Computed values

Compound; Space group; Case; Method; Remark; Result; lab value
SrMgAuSi2; I-4m2; -; r2SCAN; -; "density of states within about 0.2 eV of the Fermi level 0.224 states/eV per atom; shear modulus (Hill average) 52.93 GPa; Young's modulus (Hill average) 128.6 GPa; elastic constant C11 137.3 GPa; elastic constant C12 34.95 GPa; elastic constant C13 44.64 GPa"; -
Zr; Fm-3m; -; rMS-RPBEl; -; calculated band gap 0.00 eV; Zr (P63/mmc): band gap 0 eV (a metal, no gap)
Y₂ScGaO₆; R3̄, #148; -; mBJ; -; calculated band gap 5.95 eV; -
Lu₂S₂Te; Immm, #71; -; PBEsol; -; calculated band gap 1.40 eV; -
MnCo₄Al₅; P4/mmm, #123; -0.75% uniaxial deformation along [100]; PBEsol; -; volume 11.5 Å³/atom; -
AgHg2GaSe2S2; P1; -; HSE06; -; calculated band gap 0.92 eV; -
Cd₆Au; R3̄, #148; in the unit cell of Cd₆Cu; PBEsol; -; density of states within about 0.2 eV of the Fermi level 0.279 states/eV per atom; -
Pd₂Cd; C2/m, #12; in the unit cell of Pd₂In; HSE06; -; density of states within about 0.2 eV of the Fermi level 0.240 states/eV per atom; -
NbMnPd6; P4/mmm; -; HSE06; -; formation energy -0.61 eV/atom; -
NbMnAl; P6₃/mmc, #194; -; PBEsol; -; bulk modulus 151 GPa; -
Pb4Zr3O10; I4/mmm; -; HSE06; -; "density 8.310 g/cm³; mean distance to the nearest neighbour 2.209 Å; lattice constant a 4.149 Å; lattice constant c 29.31 Å; mean distance from the Pb site to its first shell of neighbours 2.884 Å"; -
Cd2Be3S5; I-4m2; -; HSE06; -; formation energy -0.91 eV/atom; -
HgCu₇; Fm3̄m, #225; -; OFR2; -; volume 12.5 Å³/atom; -
BaSrH₂Br₄; P1, #1; ordered P1 structure with 50% unlike-atom pairs; rMS-RPBEl; doubtful: it includes the strain energy of another functional's geometry; formation energy -1.62 eV/atom; -
Ca4SbS2Cl; I4/mmm; -; PET-OMAD-S (machine-learned potential); -; bulk modulus 40 GPa; -
HgMg5Se4Te2; P3m1; -; HSE06; -; mean electron effective mass 0.17 m_e; -
Ti₃SbO₂; P3̄m1, #164; P = 12 GPa; LDA+U; -; volume 11.7 Å³/atom; -
Mg₂Ga₂S₂Se₃; P3̄m1, #164; -; optPBE-vdW; -; "hole mass (harmonic mean over directions) 0.502 m_e; shear modulus (Hill average) 17.28 GPa; Young's modulus (Hill average) 44.33 GPa; elastic constant C11 91.80 GPa; elastic constant C12 31.38 GPa"; -
Mg₂PN₃; Cmc2₁, #36; +1.5% axial strain along [001] at fixed cross-section; r2SCAN; -; "onset of strong absorption (10 per μm) 5.619 eV; reflectance at 589 nm 11.57 %; refractive index at 589 nm 2.031; extinction coefficient at 589 nm 0.000; refractive index at 193 nm 2.735; extinction coefficient at 193 nm 0.539"; -
LiZr₄TiGe₄; P4/m, #83; -; SevenNet-l3i5 (machine-learned potential); -; formation energy -0.73 eV/atom; -
MgZnHg₂SeTe₃; Pm, #6; -; PBEsol; -; calculated band gap 0.15 eV; -
AgCu₂O₄; Imma, #74; -; r2SCAN; doubtful: two programs disagree under PBEsol; lattice constant a 5.985 Å; -
Li7Nb12S24; P-1; -; r2SCAN; without LO-TO splitting; highest zone-center phonon frequency 410 cm-1; -
HgCd₂SnS₄; Cmmm, #65; -; SCAN; -; density of states within about 0.2 eV of the Fermi level 0.217 states/eV per atom; -
Zr₂CoGe; P2₁/m, #11; -; vdW-DF-C09; -; density of states within about 0.2 eV of the Fermi level 0.964 states/eV per atom; -
ZrPo; P63/mmc; +1.5% uniaxial strain along [1-100], other dimensions held; HSE06; without LO-TO splitting; highest zone-center phonon frequency 173 cm-1; -
Hf2TaS5Te; Cm; -; TM; doubtful: it includes the strain energy of another functional's geometry; formation energy -1.33 eV/atom; -
K₃CeP₂S₈; P2₁/c, #14; -; PBEsol; -; "lattice constant a 8.922 Å; lattice constant b 17.00 Å; lattice constant c 9.460 Å; density 2.665 g/cm³; mean distance to the nearest neighbour 2.341 Å; β of the conventional cell 90.33 °"; a = 9.121, b = 17.024, c = 9.491 Å (single crystal, 291 K, single-crystal X-ray diffraction, on the paper's own axes)
Mg4Pd3Cu; Cmcm; -; PET-MAD-S 1.6 (machine-learned potential); -; formation energy -0.57 eV/atom; -
Ir₈Li₃MgGe₄; I4/mmm, #139; -; optB88-vdW; doubtful: it includes the strain energy of another functional's geometry; formation energy -0.18 eV/atom; -
CsRb₃Cu₂Sn₂; Pm, #6; -; PBEsol; -; formation energy 0.02 eV/atom; -
FeMoO₄ (iron(II) molybdate); Cmcm, #63; -; r2SCAN; -; net magnetic moment 0.67 μB/atom; -